* Ca2PoTe [P4/mmm]: revTPSS volume 34 Å³/atom
* C49 titanium disilicide [Cmcm, No. 63], -2% biaxial strain in the (100) plane: SevenNet-0 (machine-learned potential) volume 14 Å³/atom; vs experiment: unstrained TiSi2 (Fddd): volume 14.14 Å³/atom (diffraction)
* Al<sub>5</sub>P<sub>4</sub>As [I-4m2, No. 119], -2.4% uniaxial strain along [100]: GFN1-xTB (tight binding) volume 21 Å³/atom
* La<sub>4</sub>Cu<sub>3</sub>Ge [Pmm2, No. 25], +2.4% biaxial strain in the (001) plane: HSE06 volume 26 Å³/atom
* Ti<sub>3</sub>Ir<sub>2</sub>NiAl<sub>3</sub> [P-62m, No. 189], +4.5% biaxial strain in the (0001) plane: r²SCAN volume 15 Å³/atom
* Pd2Rb3KH4 [Amm2, no. 38]: HSE06 volume 24 Å³/atom
* Hg2CuTi-type Ti<sub>2</sub>CoGa: PBEsol volume 14 Å³/atom
* litharge (lead(II) oxide): rVV10 volume 21 Å³/atom; vs experiment: volume 19.64 Å³/atom (diffraction)
* WC-type NbN [P-6m2]: r²SCAN volume 11 Å³/atom; vs experiment: volume 10.44 Å³/atom (diffraction)
* Na<sub>2</sub>HfCl<sub>4</sub>Br<sub>2</sub> [I4/m, No. 87]: PET-OMAD-S (machine-learned potential) volume 28 Å³/atom
* ZnHgSeTe [P3m1], +3% biaxial strain in the (001) plane: PET-OMAD-S (machine-learned potential) volume 29 Å³/atom
* KBaAgVSe<sub>4</sub> [I-4, No. 82]: r²SCAN volume 29 Å³/atom